Simulation summary

silver gold oxide AgAu$_{3}$O$_{2}$ in R$\bar{3}$m, -1.5% biaxial strain in the (0001) plane; revPBE; cell volume per atom: 18.7 A^3/atom
rubidium trifluorocadmate in Pm$\bar{3}$m, on the lattice of CsCdF3; PBE+D4; m$_{e}$*: 0.43 m0
BaGd2PtO5 in P4/mbm; PBE+U; magnetization M: 1.56 μB per atom
fcc Y in Fm-3m; revTPSS; electronic density of states near the Fermi level (within about 0.2 eV): 1.574 states/eV per atom; mean carrier speed at the Fermi energy: 3.469 10⁵ m/s; shear modulus (VRH average): 24.46 GPa; modulus of elasticity (Hill average): 60.98 GPa; elastic stiffness constant C$_{11}$: 59.38 GPa; elastic stiffness constant C$_{12}$: 30.45 GPa [observed: Y (P63/mmc): Young's modulus = 63.5 GPa (CRC handbook value); Y (hexagonal, P63/mmc): shear modulus = 25.6 GPa]
barium iron sulfide BaFe$_{2}$S$_{4}$ in P6$_{3}$22; LAK; largest local magnetic moment (spin contribution): 3.382 μ_B
ZnGeO3 in C2/c, +1.2% uniaxial strain along [001]; DFT-PBE (remark: doubtful); orientationally averaged effective hole mass (harmonic average): 5.491 m0
Sc2InGaO6 in R3, -2.4% biaxial strain in the (0001) plane; DFT-PBEsol; lattice parameter a: 5.162 Å; c: 14.49 Å; ρ: 5.518 g/cm3; mean nearest-neighbor separation: 1.998 Å; shortest center-to-vertex distance in the O coordination polyhedron: 1.944 Å; distance from O to its farthest first-shell neighbor: 2.271 Å
hafnium titanium oxide Hf$_{3}$TiO$_{8}$ in P$\bar{4}$m2; DFT (LDA); formation energy from the elements: -3.80 eV per atom
Mn-Co-Pt-Ni compound MnCoPtNi in Pmmm, -1.5% biaxial strain in the (001) plane; DFT (LDA); magnetization M: 0.99 μB per atom
KLaZrNbO$_{6}$ in F$\bar{4}$3m, at 2.5 GPa; DFT-PBEsol; cell volume per atom: 13.2 A^3/atom
zirconium orthogermanate in P$\bar{4}$m2; LAK (remark: doubtful: it includes the strain energy of another functional's geometry); formation energy from the elements: -2.56 eV per atom
rock-salt scandium monosulphide; DFT-r2SCAN; cell volume per atom: 17.7 A^3/atom [observed: volume = 17.23 Å³/atom (diffraction)]
Ti-W-Rh compound TiWRh$_{2}$ in P4/mmm, -0.8% biaxial strain in the (001) plane; DFT-PBE; cell volume per atom: 14.8 A^3/atom
indium gold sulfide InAuS in Cmme; PET-MAD-S 1.6 (machine-learned potential); cell volume per atom: 28.7 A^3/atom
Hf3Zr3Al2N2 in Amm2, +3.6% biaxial strain in the (100) plane; PET-OMat-S (machine-learned potential); elastic strain energy: 31.38 meV per atom; half-trace of the in-plane stress tensor (compression negative): 7.450 GPa
titanium tin sulfide TiSn$_{2}$S$_{6}$, 2D form; revTPSS; computed minimum direct band gap: 1.053 eV
Ni-Cu-Li compound NiCu$_{2}$Li in P4/mmm; DFT-r2SCAN; lowest optical phonon frequency at Γ (imaginary shown as negative): 169.5 cm^-1
Ti$_{3}$S$_{4}$Se$_{2}$, 2D form; DFT-PBEsol; work function φ: 5.58 eV
Cu$_{2}$CdGeO$_{4}$ in P$\bar{3}$m1; DFT-PBE; formation energy from the elements: -0.72 eV per atom
mercury zinc telluride HgZn$_{3}$Te$_{4}$ in P3m1; DFT-PBE (remark: doubtful: the gap is so narrow that the bands may be inverted); m$_{e}$*: 0.04 m0
titanium monosulphide in P$\bar{6}$m2, +1% uniaxial strain along [0001]; DFT-PBEsol; average Poisson strain: -0.295 %
bismuth iron selenide BiFeSe$_{3}$ in R3m; DFT-PBEsol; magnetization M: 0.55 μB per atom
cubic perovskite potassium germanium triiodide; DFT-r2SCAN; m$_{e}$*: 0.08 m0
vanadyl molybdate in I4mm; DFT-PBEsol; formation energy from the elements: -2.00 eV per atom
GeSi$_{3}$O$_{8}$ in Pmmm, -1.5% uniaxial strain along [001], other dimensions held; PBE0@PBE; computed band gap: 6.96 eV
Sb$_{4}$SSe$_{2}$Te$_{3}$ in Cm, +1% biaxial strain in the (001) plane; PBE+D3(BJ); elastic strain energy: 1.077 meV per atom; half-trace of the in-plane stress tensor (compression negative): 0.627 GPa
lead tin niobium oxide Pb$_{2}$SnNbO$_{6}$ in P4/mmm, at 15 GPa; AM05; electronic density of states near the Fermi level (within about 0.2 eV): 0.374 states/eV per atom
In$_{4}$Se$_{3}$S in P3m1; DFT-HSE06; computed minimum direct band gap: 0.997 eV
indium gold antimonide InAuSb$_{2}$ in P3m1; DFT-PBEsol; ρ: 7.425 g/cm3; mean nearest-neighbor separation: 2.693 Å; lattice parameter a: 4.295 Å; c: 7.774 Å; ⟨d$_{NN}$⟩ (Au site, 4-fold coordination): 2.667 Å
BiSbSe$_{2}$Te in R3m, +0.75% biaxial strain in the (0001) plane; DFT (LDA); cell volume per atom: 28.4 A^3/atom
ZrCo$_{6}$Ge$_{3}$Si$_{3}$ in P$\bar{6}$m2; DFT-PBEsol; electronic density of states near the Fermi level (within about 0.4 eV): 0.684 states/eV per atom
VW$_{3}$MoC$_{4}$N in Cm, +2.25% uniaxial strain along [100]; DFT-PBEsol; cell volume per atom: 10.1 A^3/atom